Simulation summary

r2SCAN gives Co2 Fe1 La1 [R-3m] a minimum Fe–Co interatomic distance of 2.39 Å and a minimum La–Co interatomic distance of 2.81 Å.

HSE06 predicts that BaGa4Se7 [Pc] has a calculated E_g of 2.61 eV. Experimentally, it has a band gap of 2.91 eV (80 K).

HSE06 gives rock-salt BaSe [Fm-3m] a calculated E_g of 2.81 eV. Experimentally, BaSe (Fm-3m) has a band gap of 3.42 eV (NaCl type, single crystal, 2 K, indirect, X conduction band to Γ valence band).

r2SCAN gives Ag4 La1 Y3 [P4/mmm] a magnetic moment per atom of 0.01 Bohr magnetons per atom.

HSE06 predicts that O7 P2 Zn2 [C2] has a calculated E_g of 5.96 eV.

r²SCAN+U+rVV10 gives alpha-Tl4CrI6 a principal EFG component V_zz at the Tl site of -3.97 ×10²¹ V/m², a η_Q(Tl) of 0.92, a principal EFG component V_zz at the Cr site of 7.12 ×10²¹ V/m², a η_Q(Cr) of 0.00, a Cr quadrupolar coupling magnitude of 25.8 MHz and a highest nuclear quadrupole resonance frequency of chromium of 12.9 MHz.

r2SCAN predicts that Sc4PtZnGa2 [R-3m] has a resistivity–mean free path product along the worst axis of 18.9 ×10⁻¹⁶ Ω m².

r2SCAN gives C1 In1 Ni1 Rh2 [P4/mmm] a volume-normalised absorption cross-section of a small spherical particle in water over 400–700 nm of 17 μm²/μm³ and a volume-normalised absorption cross-section of a small spherical particle in water over 700–1350 nm of 5.7 μm²/μm³.